Computed values

[DFT (r2SCAN)] AlCuNi2 (I4/mmm): heat of formation = -0.38 eV per atom; vs lab value: AlCuNi2 (alloy, Pm-3m): formation enthalpy -155.6 kJ/mol, or -0.4032 eV/atom (high-temperature direct reaction calorimetry)
[DFT (PBEsol)] Bi2OS2, 2D sheet: EA = 3.41 eV
[DFT (r2SCAN)] Rh4Cr3 (C2/m), (001) facet, 11.6 Å thick film: E_vac − E_F = 4.10 eV
[DFT-LDA] ScSb3Se4S2 (Pm) (remark: doubtful): average electron effective mass = 0.32 m_e
[PET-OMat-S (machine-learned potential)] Fe3Ni5 (R3m), (11-20) surface, 4.9 Å film: γ_surf = 2.37 J m-2
[DFT (r2SCAN)] ZrAg3KSe4 (P-43m), substitutional bromine on the selenium site (Br_Se), 1 out of 16 (remark: doubtful): substitution energy = 1.09 eV
[DFT (PBEsol)] GaBiO4 (Cmmm): VRH shear modulus G = 72.67 GPa, Young's modulus (Voigt–Reuss–Hill average) = 190.5 GPa, Voigt-Reuss-Hill Poisson ratio ν_VRH = 0.311, aggregate compressional wave velocity V_P = 5.759 km/s, S-wave velocity of the polycrystalline material = 3.016 km/s, Debye temperature derived from elastic moduli = 440.3 K
[DFT-LDA] manganese monogermanide (P6/mmm), (10-10) facet, 15.9 Å thick film: magnetic moment = 1.08 Bohr magnetons per atom
[SOGGA] ordered ZrTiGe0.5Si0.5 (P4mm), substitutional indium on the silicon site (In_Si), 1 out of 4: near-Fermi-level density of states (DOS, window half-width ≈ 0.4 eV) = 0.866 states/eV per atom
[DFT (PBEsol)] VRh6Ga (P4/mmm), Ag substituting for Rh (next to 8 Rh and 4 V), 1 in 24: near-Fermi-level density of states (DOS, window half-width ≈ 0.4 eV) = 0.881 states/eV per atom
[DFT (r2SCAN)] ordered Hf0.5Zr0.5W2 (F-43m): Voigt-Reuss-Hill Poisson ratio ν_VRH = 0.313, aggregate compressional wave velocity V_P = 4.857 km/s, S-wave velocity of the polycrystalline material = 2.536 km/s, Debye temperature derived from elastic moduli = 320.3 K
[DFT (r2SCAN)] Al2InB2As5 (Cm), substitutional lead on the aluminum site (Pb_Al) (site 2 of 2), 1 out of 6: calculated energy of the lowest unoccupied state relative to the highest occupied state = 0.000 eV